At the PBEsol level, ScInB2O6 (space group R-3) shows a theoretical minimum direct band gap of 4.365 eV. According to HSE03, B5AlN6 (space group P31m) has a theoretical minimum direct band gap of 6.239 eV. According to PBEsol, LiNbO3 (space group C2/m) (-0.8% uniaxial strain along [100]) has a theoretical minimum direct band gap of 3.675 eV. In experiments on unstrained LiNbO3 (R3c), the smallest direct gap is 4.12 eV (optical absorption). According to LDA, Sc5In2N7 (space group R-3m) has a theoretical minimum direct band gap of 0.890 eV. At the PBEsol level, NaLiTa2O6 (space group R3) shows a theoretical minimum direct band gap of 3.293 eV. According to r2SCAN, Ta2O5 (space group Pmm2) has a theoretical minimum direct band gap of 3.137 eV. As measured, Ta2O5 (Amm2) has a band gap of 4.0 eV (powder, diffuse reflectance). According to BLYP+D3(BJ), Mg2Si (space group Fm-3m) has a theoretical minimum direct band gap of 2.216 eV. Measurements on it find a smallest direct gap of 2.17 eV (roughly, at 77 K, by reflectivity). At the HSE06@PBE level, a 2D slab of ordered In0.75Ga0.25S shows a theoretical minimum direct band gap of 2.569 eV.